Computed values

CHGNet 0.3.0+D3(BJ) (machine-learned potential) run on Mo2WS6 (#8), free-standing 2D crystal, 1 layer finished: cleavage energy Ecl = 0.47 J m-2
PBE run on FeNbO4 (Cmmm), neutral Nb vacancy, 36-atom cell, from the pure elements (remark: doubtful) finished: defect formation enthalpy ΔHf = 8.90 eV
PBEsol run on InBNP (#160) (remark: doubtful: it includes the strain energy of another functional's geometry) finished: ΔHf = -0.31 eV atom⁻¹
PBEsol run on CrAuS2 (#166), neutral Cr-on-Au antisite (CrAu), 32-atom cell finished: cell spin magnetic moment = 4.996 Bohr magnetons, highest spin moment of any atom = 3.833 Bohr magnetons
PBE run on Sn2CuAu (#156) finished: a = 4.311 Å, c-axis lattice parameter = 16.04 Å
PBEsol+U run on AlInCu2O4 (#164) finished: computed direct band gap = 1.860 eV
PBEsol run on (10-10) Ta2HfC3 surface (#164), 11.0 Å film finished: density of electronic states g(E) within roughly 0.2 eV on either side of the Fermi level = 0.286 states/eV per atom
r2SCAN run on MoWTe4, P replacing Te (PTe) (site 2 of 4) in a sheet, 12.5% P (remark: doubtful) finished: density of electronic states g(E) within roughly 0.4 eV on either side of the Fermi level = 0.277 states/eV per atom
PBE run on theta-Al2O3 finished: computed band-gap energy = 4.66 eV [expt.: band gap = 7.4 eV (θ)]
PBE run on Pt2Se3Te, neutral Te-on-Pt antisite (next to 3 Se and 3 Te) in a sheet, 24-atom cell, from the pure elements finished: defect formation enthalpy ΔHf = 1.51 eV
HSE06@PBE run on chalcopyrite InLiTe2 finished: computed direct band gap = 2.060 eV [expt.: band gap = 1.46 eV (chalcopyrite)]
PBEsol run on HfO2, (100) film, about 9 Å thick, with Sn for the outermost Hf finished: E_vac − E_VBM = 5.38 eV
r2SCAN+D3(BJ) run on (0001) D019 Al3La surface, 9.2 Å film finished: work function Φ = 3.24 eV
PBEsol run on Cu5Lu (#119), Zr replacing Lu (ZrLu), under -2% of biaxial strain in the (001) plane, 1 in 4 finished: density of electronic states g(E) within roughly 0.4 eV on either side of the Fermi level = 0.458 states/eV per atom
PBE run on Al8RuTaTi2 (#38), neutral Ta-on-Ti antisite (TaTi) (site 2 of 2), 36-atom cell finished: mean outward displacement of first-shell atoms from the defect site = 0.005 Å, greatest distance moved by any host atom = 0.016 Å
PET-MAD-S 1.6 (machine-learned potential) run on Al2GaIn3P2As4 (#1) finished: mean atomic volume = 24.6 Å^3/atom
PBE run on Na4MgInPb2 (P-6m2) finished: ρ = 4.378 g/cm3, average nearest-neighbor distance ⟨dNN⟩ = 3.197 Å, mean interatomic distance between magnesium and its 3 nearest neighbouring atoms = 3.040 Å, mean interatomic distance between indium and its 3 nearest neighbouring atoms = 3.040 Å
optB88-vdW run on Nb2S3Se (#187) (remark: doubtful) finished: density of electronic states g(E) within roughly 0.4 eV on either side of the Fermi level = 0.706 states/eV per atom
HSE06@PBE run on (11-20) YTeCl surface (#186), 6.4 Å film finished: computed band-gap energy = 2.60 eV
PBE run on TiNbRu4Al2 (R-3m), Zn substituting for Al, 1 in 8 (remark: doubtful) finished: density of electronic states g(E) within roughly 0.4 eV on either side of the Fermi level = 0.537 states/eV per atom
PBE0@PBE run on Mo2S3Te (#156) finished: computed maximum gap around the Fermi energy = 1.361 eV, computed highest occupied to lowest unoccupied eigenvalue gap = 1.361 eV
PBEsol run on (111) Fe surface (#225), 5.9 Å film (remark: doubtful) finished: magnetic moment = 0.72 μB per atom
PBE run on LiNiAl2 (Fm-3m), (110) surface, 4.2 Å film finished: average nearest-neighbor distance ⟨dNN⟩ = 2.524 Å, separation of the film's two opposite outermost atomic planes = 3.670 Å, shortest interatomic distance = 2.433 Å
revPBE run on Co4NbTi (#216), Mo replacing Nb (MoNb), 1 in 4 finished: density of electronic states g(E) within roughly 0.4 eV on either side of the Fermi level = 1.470 states/eV per atom, spin polarization near the Fermi level = -9.83 %, highest spin moment of any atom = 0.412 Bohr magnetons
LDA run on (111) delta-TiH2 surface, 17.9 Å film finished: work function Φ = 4.63 eV
RPBE run on tetragonal WSi2, vanadium replacing W, under -2.4% of biaxial strain in the (001) plane, 1 in 9 (remark: doubtful: it includes the strain energy of another functional's geometry) finished: substitution energy = -0.56 eV
PBE run on galena (PbS), (110) face, 8.5 Å film finished: E_surf = 0.24 J m-2
LDA run on rock salt LiCl finished: polycrystalline shear modulus in the Voigt-Reuss-Hill approximation = 29.93 GPa, VRH-averaged elastic modulus E = 72.76 GPa, single-crystal elastic constant C11 = 85.16 GPa, single-crystal elastic constant C12 = 21.37 GPa, single-crystal elastic constant C44 = 28.69 GPa, VRH Poisson's ratio = 0.216 [expt.: shear modulus = 19.26 GPa (rock salt, 295 K, Hill average of single-crystal constants, ultrasonic pulse), Young's modulus = 47.97 GPa (NaCl structure, polycrystal, 298 K, Voigt-Reuss-Hill average of single-crystal constants, from single-crystal elastic constants), C11 = 49.27 GPa (single crystal, 300 K), C12 = 22.8 GPa (rock-salt, single crystal, 298 K), C44 = 24.6 GPa (single crystal, 300 K), Poisson's ratio = 0.244 (single crystal, 300 K)]
LDA run on (11-20) In2Cu2AuNi surface (#156), 4.4 Å film finished: density of electronic states g(E) within roughly 0.2 eV on either side of the Fermi level = 0.422 states/eV per atom
r2SCAN run on Si7Ge6Sn (#8), neutral Si vacancy (VSi) (site 7 of 7), 42-atom cell, from the pure elements (remark: doubtful: it includes the strain energy of another functional's geometry) finished: defect formation enthalpy ΔHf = 1.16 eV
PBEsol run on (010) orthorhombic FeB4 surface, 7.9 Å film (remark: doubtful) finished: density of electronic states g(E) within roughly 0.2 eV on either side of the Fermi level = 0.373 states/eV per atom
r2SCAN run on WGe2SiO8 (Immm), neutral W-on-Ge antisite, 24-atom cell finished: density of electronic states g(E) within roughly 0.4 eV on either side of the Fermi level = 0.249 states/eV per atom